Crystal & Symmetry & Case & Functional & Remark & Result & experiment \\
\hline
CCl3F3Ge & C2/m & - & r2SCAN+D3(BJ) & doubtful & directionally averaged hole effective mass (harmonic mean) 4.695 m_e & - \\
Ga4Al3As7 & C2 & C2 order with 62% unlike pairs & mBJ & - & directionally averaged hole effective mass (harmonic mean) 0.238 m_e & - \\
Bi3O4I & P4/mmm & - & r2SCAN & - & calculated smallest direct gap 2.182 eV & - \\
Ti8Ni & I4/mmm & at 12 GPa & SOGGA11 & - & density of states within about 0.2 eV of the Fermi energy 1.753 states/eV per atom & - \\
In2B3N4As & Imm2 & +3% biaxial strain in the (001) plane & rev-vdW-DF2 & - & energy difference ΔE with respect to the unstrained lattice 19.95 meV per atom; average in-plane normal stress (+ tensile, − compressive) 8.871 GPa & - \\
IrRhNi4Al6 & I4mm & - & HSEsol & - & density of states within about 0.4 eV of the Fermi energy 0.290 states/eV per atom & - \\
NiZrGeAs & P4/nmm & +0.75% shear strain between [110] and [001] & PET-OMat-S (machine-learned potential) & - & energy difference ΔE with respect to the unstrained lattice 0.242 meV per atom; shearing stress 0.636 GPa & - \\
C2H5NO2 & P1 & at 4 GPa & rVV10 & - & mean atomic volume 6.9 Å³ per atom & C2H5NO2 (P1) at ambient pressure: volume = 7.79 Å³/atom (290 K, diffraction) \\